Simulation summary

strontium vanadium oxide (Sr2V2O7) (Cmc21)
functional: r2SCAN + SOC
r2SCAN gap with SOC: 1.68 eV
experimental value: Sr2V2O7 (P-1): band gap = 2.97 eV (powder, UV-visible absorption edge)

Zr-Ni-Au-Al compound Zr3Ni2AuAl3 (P-62m)
functional: r2SCAN
L*: 80
a* value: -3
b*: 2
CIELAB chroma: 3

cesium cerium beryllium selenide (CsCeBeSe4) (P21/m)
functional: HSE06
calculated band gap E_g: 0.00 eV

Eu4CmS5 (I4/mmm)
functional: r2SCAN
total magnetic moment: 20.88 μB per formula unit
saturation magnetic polarisation J_s: 0.99 T
spin polarization P at the Fermi energy: 38 %

Mg-Hf-Ni-Bi compound MgHfNi2Bi2 (I-42d)
functional: r2SCAN shifted to the HSE06 gap + SOC
calculated blueshift of the absorption onset from the bandgap: 0.20 eV
E_onset (direct absorption, α = 10/μm): 0.87 eV
direct absorption coefficient at 589 nm: 42 per μm
theoretical maximum power conversion efficiency of a 0.5 μm thick solar cell from direct absorption: 2.7 %

Sr3FeSbO7 (I4mm)
functional: r2SCAN+U shifted to the HSE06 gap
RI (long-wavelength limit): 1.95
high-frequency dielectric constant ε_∞: 3.81
589 nm refractive index: 2.00
double refraction at long wavelengths: 0.008
refractive-index anisotropy at 589 nm: 0.014
E_onset (direct absorption, α = 1/μm): 3.54 eV

manganese chromium oxide (MnCrO3) (P-1)
functional: r2SCAN+U
shear modulus of elasticity: 94.6 GPa
elastic modulus: 245 GPa
Poisson's ratio (μ): 0.30
mass density: 5.14 g/cc
B: 198 GPa
A_U: 0.26

BiAsO4 (I41/amd)
functional: r2SCAN
minimum As–O interatomic distance: 1.69 Å
minimum Bi–O interatomic distance: 2.40 Å